According to MACE-MPA-0 (machine-learned potential), Ba₂SrHf₃O₉ [Cmmm, orthorhombic] has a volume of 14.6 Å³/atom.
At the DFT (LDA) level, GeSi₂ [Imm2, orthorhombic] (-0.8% biaxial strain parallel to (001)) shows a volume of 20.0 Å³/atom.
At the GFN1-xTB (tight binding) level, β-silicon nitride [P6₃/m, hexagonal] (+1.6% biaxial strain parallel to (0001)) shows a volume of 11.6 Å³/atom. As measured, unstrained Si3N4 (P63/m) has a volume of 10.39 Å³/atom (150 K, diffraction).
At the AM05 level, Cs₂LiInCl₆ [Fm3̄m, cubic] shows a volume of 28.0 Å³/atom. Experimentally, Cs2LiInCl6 (R-3m) has a volume of 28.02 Å³/atom (diffraction).
At the vdW-DF level, WRe3O12 [Pmm2] shows a volume of 13.6 Å³/atom.
At the PET-MAD-S 1.6 (machine-learned potential) level, SnSi5C6 [Pm] (+0.75% biaxial strain in the (001) plane) shows a volume of 11.4 Å³/atom.
At the PET-OMat-S+D3(BJ) (machine-learned potential) level, InGa₃Se₃S [P3m1, trigonal] (+1% biaxial strain parallel to (0001)) shows a volume of 25.2 Å³/atom.
At the PET-OMat-S (machine-learned potential) level, ZrTa₂Nb₂N₅ [R3̄m, rhombohedral] shows a volume of 11.2 Å³/atom.
According to EAM (force field), TaW6 [Fmmm] (-2% biaxial strain in the (010) plane) has a volume of 15.7 Å³/atom.
At the MACE-MPA-0 (machine-learned potential) level, simple cubic germanium shows a volume of 19.9 Å³/atom. Experiment gives Ge (Fd-3m) a volume of 22.63 Å³/atom (298 K, diffraction).
According to DFT-r2SCAN, W₂Mo [P3̄m1, trigonal] has a volume of 15.9 Å³/atom.
At the DFT-PBEsol level, ordered Ge₀.₇₅Si₀.₂₅ [P6₃mc, hexagonal] shows a volume of 22.2 Å³/atom.